Compound & Space group & System & experimental value & Theory & Remark & Result \\
\hline
LaN$_{3}$O$_{6}$ & R3m & $\mathrm{C_{N}}$ center, x_C = 16.7% & - & PBEsol & - & lattice parameter along the a axis 10.47 Å; c lattice constant 4.251 Å; average of the 2 shortest interatomic distances from the doping site 1.237 Å; change in average atomic volume 0.863 % \\
Li$_{2}$Si & R$\bar{3}$m & $\mathrm{Cd_{Li}}$ center (11-fold site), 1 in every 16 substituted & - & PW91 & doubtful: it includes the strain energy of another functional's geometry & substitution energy 0.4 eV \\
GeSiP2 & Cm & - & - & MACE-MPA-0+D3(BJ) (machine-learned potential) & - & atomic volume 20 Å³/atom \\
NiPS3 & C2/m & neutral S-on-Ni antisite, 30-atom cell, from the pure elements & - & SevenNet-l3i5 (machine-learned potential) & doubtful: it includes the strain energy of another functional's geometry & formation energy E$_{f}$ 1.9 eV \\
WGeSi & I4mm & vanadium-for-tungsten substitution, 1 in every 9 substituted & - & PBE & - & lattice parameter along the a axis 3.280 Å; c lattice constant 8.079 Å; average of the 10 shortest interatomic distances from the doping site 2.658 Å; change in average atomic volume -0.490 % \\
(100)-oriented HfSiO surface & P4/nmm & 8.2 Å thin film & - & PBEsol & doubtful & D(E) averaged from about 0.2 eV below to about 0.2 eV above E$_{F}$ 0.345 states/eV per atom \\
SnGeSb$_{4}$Te$_{8}$ & Cm & ultrathin sheet, 1-layer-thick film & - & PBE+D3 & - & calculated energy gap 0.2 eV \\
(100)-oriented Pb$_{4}$Se$_{3}$Te surface & C2/m & 21.4 Å thin film & - & PBEsol & - & surface energy σ 0.5 J/m² \\
AlN & F-43m & (110) surface, 6.2 Å film & AlN (P63mc): ionisation energy 9.5 eV (air-exposed epitaxial film, unchanged after sputter and anneal, synchrotron ARUPS) & PBE & - & ionization energy 5.7 eV \\
As2Se3 & C2/m & sheet, 4 layers & - & rev-vdW-DF2 & - & conduction band minimum below the vacuum level 4.6 eV \\
TaSiC2 & P3m1 & - & - & SevenNet-0 (machine-learned potential) & - & ΔH$_{f}$ -0.1 eV per atom \\
Ga2AlP3 & P3m1 & neutral Al vacancy, 24-atom cell, from the pure elements & - & LDA & doubtful: it includes the strain energy of another functional's geometry & formation energy E$_{f}$ 4.9 eV \\
Ta$_{2}$Co & I4/mcm & at a (001) biaxial strain of -1% & unstrained Ta2Co (I4/mcm): a = 6.116, c = 4.969 Å (diffraction) & PBE & - & lattice parameter along the a axis 6.065 Å; c lattice constant 5.015 Å \\
(110)-oriented TiSnS$_{4}$ surface & Imma & 10.2 Å thin film & - & PBEsol & - & ionization energy 6.3 eV \\
CoNiGe$_{2}$ & Pmc2$_{1}$ & - & - & MACE-MPA-0 (machine-learned potential) & - & atomic volume 13 Å³/atom \\
orthorhombic ZnSb & Pbca & (001) surface, 8.1 Å film & - & r²SCAN & - & surface energy σ 0.3 J/m² \\